Calculated properties

crystal, space group, system, theory, remark, result, experimental value
wurtz-stannite GaCd2AgS4, -, -, "r2SCAN+rVV10, without spin-orbit coupling, over all directions", -, average electron effective mass 0.18 m_e, -
zirconium tin fluoride ZrSn2F8, C2/m, (001) surface, r2SCAN+rVV10, -, IP 6.37 eV, -
ordered W0.5Mo0.5, Cmmm, -, DFT-r2SCAN, -, cell volume per atom 15.8 Å³/atom, -
cubic SrVO3, Pm-3m, (001) surface, DFT-r2SCAN, -, r²SCAN adsorption energy E_ads of molecularly adsorbed H2 -0.11 eV, -
In3AsTe3, Cm, (100) surface, r2SCAN+rVV10, may be polar, specific surface energy 0.53 J m⁻², -
1T-tantalum ditelluride, P-3m1, -, r2SCAN+D4, -, exfoliation energy per unit area 18.9 meV Å⁻², -
lead titanium oxide Pb2Ti3O8, C2/m, (100) surface, DFT-r2SCAN, -, IP 5.11 eV, -
hafnium zirconium nitride HfZr4N, C2/c, (71-1) surface, DFT-r2SCAN, -, specific surface energy 2.03 J m⁻², -
Ti3Al7 intermetallic, Cmmm, -, DFT-r2SCAN, -, theoretical density 3.53 g/cm3; decomposition energy ΔEd (compound minus competing phases) 15 meV/atom; cohesive energy per atom 4.36 eV/atom; density of states at the Fermi level 0.40 per eV per atom, -
VIrSb4C6O6F26, P1, -, r2SCAN+rVV10, -, cell volume per atom 15.1 Å³/atom, -
zirconium titanium zinc nitride ZrTiZnN, Cmcm, -, DFT-r2SCAN, -, theoretical density 6.32 g/cm3; decomposition energy ΔEd (compound minus competing phases) 169 meV/atom; cohesive energy per atom 5.19 eV/atom; density of states at the Fermi level 0.58 per eV per atom, -
barium neodymium iron oxide Ba2Nd2Fe4O11, Cmmm, -, r2SCAN+U, -, cell volume per atom 12.8 Å³/atom, Ba2Nd2Fe4O11 (Pmna): volume = 12.74 Å³/atom (diffraction)
cerium zirconium oxide CeZr3O8, I-42m, -, DFT-HSE06, -, calculated smallest direct gap 3.90 eV, -
realgar (tetraarsenic tetrasulfide), -, (001) surface, r2SCAN+rVV10, -, specific surface energy 0.24 J m⁻², -
Ti3CSe, Cmcm, -, DFT-r2SCAN, -, cell volume per atom 13.8 Å³/atom, -
silver magnesium indium selenide AgMgInSe3, Cm, -, r2SCAN+rVV10, -, theoretical density 4.94 g/cm3; decomposition energy ΔEd (compound minus competing phases) 24 meV/atom; cohesive energy per atom 3.41 eV/atom, -
spinel magnesium indium sulfide, -, (211) surface, r2SCAN+rVV10, -, specific surface energy 0.76 J m⁻², -
zirconium nitride Zr6N, P-31m, (2-1-11) surface, r2SCAN+rVV10, -, specific surface energy 1.98 J m⁻², -
BiMg2O6P, Cmcm, -, r2SCAN+rVV10, -, bulk modulus K 101 GPa, -
Sr2YSbO6, P21/c, -, DFT-HSE06, -, calculated band gap 5.85 eV, -
NdCr2Ge2N, P4/mmm, -, "a learned potential, on slabs that it relaxed and DFT didn't", -, "⟨γ⟩_Wulff (MLIP-relaxed slabs, not DFT-relaxed) 1.56 J m⁻²; area fraction of the dominant facet family in the Wulff shape (MLIP-relaxed slabs, no DFT relaxation) 29 %; Wulff shape flatness (MLIP-relaxed slabs, no DFT relaxation) 1.223; elongation of the equilibrium crystal shape from slabs relaxed with a machine-learned potential rather than DFT 1; sphericity of the equilibrium crystal shape from slabs relaxed with a machine-learning potential rather than DFT 0.96", -
aluminum rhodium titanium oxide Al15RhTi8O40, Cm, (100) surface, DFT-r2SCAN, -, specific surface energy 1.05 J m⁻², -
Ag4Ta7PF48, P1, (100) surface, r2SCAN+D4, -, specific surface energy 0.09 J m⁻², -
Hf2N2S, Immm, -, "a search for hops corrected in HSE06 (with a learned potential, which alone relaxed some or all structures)", -, "Em (Cu_i, lowest-barrier path, HSE06) 0.351 eV", -